First-principles data

Hg on the In site (Hg_In) (site 2 of 2) in Rb4In2S5 (P-1) (1/8 substitution) was studied in r2SCAN, where its a-axis length equals 7.700 Å, its b-axis length equals 9.332 Å, its c-axis lattice parameter equals 10.95 Å, its average of the 4 shortest interatomic distances from the doping site equals 2.556 Å and its relative change in volume per atom equals 0.013 %.
Sc12ZrAl3 (P4/mmm) was studied in r2SCAN, where its a-axis length equals 4.455 Å and its c-axis lattice parameter equals 18.07 Å.
CdSn3Se4 (R-3m) was studied in PBEsol, where its a-axis length equals 4.171 Å, its c-axis lattice parameter equals 40.37 Å, its density ρ equals 6.424 g/cm3, its nearest-neighbor distance averaged over all atoms equals 2.919 Å and its separation of the closest pair of atoms equals 2.846 Å.
Within r2SCAN, Nb4AlC2P (P-6m2) is found to have an a-axis length of 3.211 Å, a c-axis lattice parameter of 12.69 Å, a density ρ of 6.647 g/cm3, a nearest-neighbor distance averaged over all atoms of 2.327 Å and a separation of the closest pair of atoms of 2.182 Å.
Ti6PtTe2 (P-62m) was studied in r2SCAN, where its a-axis length equals 7.251 Å and its c-axis lattice parameter equals 3.572 Å.
Y4LuP5 (I4/m) was studied in r2SCAN, where its a-axis length equals 8.937 Å, its c-axis lattice parameter equals 5.653 Å, its density ρ equals 5.043 g/cm3, its nearest-neighbor distance averaged over all atoms equals 2.809 Å and its mean nearest-neighbour (NN) distance of yttrium for a coordination number of 6 equals 2.831 Å.
Within PBEsol, In2BiSe (C2/m) is found to have an a-axis length of 6.038 Å, a b-axis length of 6.048 Å, a c-axis lattice parameter of 5.971 Å, a density ρ of 7.884 g/cm3, a nearest-neighbor distance averaged over all atoms of 2.985 Å and a mean nearest-neighbour (NN) distance of bismuth for a coordination number of 6 of 3.009 Å.
Within PBEsol, InGa2Sb3 (C2) is found to have an a-axis length of 7.851 Å, a b-axis length of 9.412 Å and a c-axis lattice parameter of 7.836 Å.
Hf2NbPd9 (P4/mmm) was studied in r2SCAN, where its a-axis length equals 3.963 Å and its c-axis lattice parameter equals 11.95 Å.
Within r2SCAN, Ga on the Al site (Ga_Al) in MnIr3Al2 (P-3m1) (1/12 substitution) is found to have an a-axis length of 4.250 Å, a c-axis lattice parameter of 5.222 Å, an average of the 8 shortest interatomic distances from the doping site of 2.610 Å and a relative change in volume per atom of 0.164 %.
Ti2Al3 (P4/m) was studied in r2SCAN, where its a-axis length equals 6.291 Å and its c-axis lattice parameter equals 4.017 Å.
When CsO2 (I4/mmm) is measured, a = 6.28 Å (tetragonal, powder X-ray diffraction) and the density is 3.77 g/cm³ (tetragonal, 298 K). tetragonal caesium superoxide was studied in r2SCAN, where its a-axis length equals 4.370 Å, its c-axis lattice parameter equals 7.251 Å, its density ρ equals 3.954 g/cm3, its nearest-neighbor distance averaged over all atoms equals 1.879 Å and its separation of the closest pair of atoms equals 1.342 Å.
Within PBEsol, Zn on the Pt site (Zn_Pt) in FePtPdNi5 (Amm2) (1/4 substitution) is found to have an a-axis length of 3.569 Å, a b-axis length of 7.178 Å, a c-axis lattice parameter of 7.272 Å, an average of the 12 shortest interatomic distances from the doping site of 2.545 Å and a relative change in volume per atom of -0.905 %.
In experiments on AgCuS (Cmcm), a = 4.06, b = 6.66, c = 7.99 Å (diffraction, on the paper's own axes). AgCuS (Cmcm) was studied in PBEsol, where its a-axis length equals 3.895 Å, its b-axis length equals 6.723 Å and its c-axis lattice parameter equals 8.077 Å.
PtSi2 (Pnnm) was studied in r2SCAN, where its a-axis length equals 5.628 Å, its b-axis length equals 6.045 Å and its c-axis lattice parameter equals 2.818 Å.
Within r2SCAN, Sn on the Bi site (Sn_Bi) in BiGaO3 (Pmc2_1) (1/6 substitution) is found to have an a-axis length of 3.604 Å, a b-axis length of 5.851 Å, a c-axis lattice parameter of 6.108 Å, an average of the 6 shortest interatomic distances from the doping site of 2.274 Å and a relative change in volume per atom of 0.150 %.
ZnInSn (F-43m) was studied in r2SCAN, where its a-axis length equals 6.614 Å, its density ρ equals 6.862 g/cm3, its nearest-neighbor distance averaged over all atoms equals 2.864 Å and its separation of the closest pair of atoms equals 2.864 Å.
Within r2SCAN, Hf on the Zr site (Hf_Zr) (site 1 of 2) in Zr3In (I4/mmm) (1/27 substitution) is found to have an a-axis length of 4.369 Å, a c-axis lattice parameter of 9.431 Å, an average of the 12 shortest interatomic distances from the doping site of 3.166 Å and a relative change in volume per atom of -0.147 %.
GaAl2PAs2 (Immm) was studied in r2SCAN, where its a-axis length equals 3.628 Å, its b-axis length equals 5.194 Å, its c-axis lattice parameter equals 11.29 Å, its density ρ equals 4.753 g/cm3, its nearest-neighbor distance averaged over all atoms equals 2.557 Å and its separation of the closest pair of atoms equals 2.512 Å.
Within r2SCAN, Bi substituting for Cd (site 1 of 3) in Cd2ZnTe3 (C2) (25% Bi) is found to have an a-axis length of 14.72 Å, a b-axis length of 6.412 Å, a c-axis lattice parameter of 9.182 Å, an average of the 4 shortest interatomic distances from the doping site of 3.121 Å and a relative change in volume per atom of 3.583 %.
Within r2SCAN, SnHgS2 (P-3m1) is found to have an a-axis length of 3.657 Å, a c-axis lattice parameter of 9.222 Å, a density ρ of 5.960 g/cm3, a nearest-neighbor distance averaged over all atoms of 2.845 Å and a mean nearest-neighbour (NN) distance of mercury for a coordination number of 12 of 3.720 Å.
Within r2SCAN, SrPd3P (Pm) is found to have an a-axis length of 4.402 Å, a b-axis length of 4.401 Å and a c-axis lattice parameter of 4.878 Å.
Cd8S6SeTe (R3m) was studied in r2SCAN, where its a-axis length equals 4.235 Å and its c-axis lattice parameter equals 83.14 Å.
Within r2SCAN, Ba2SrSeO6 (Fm-3m) is found to have an a-axis length of 8.378 Å.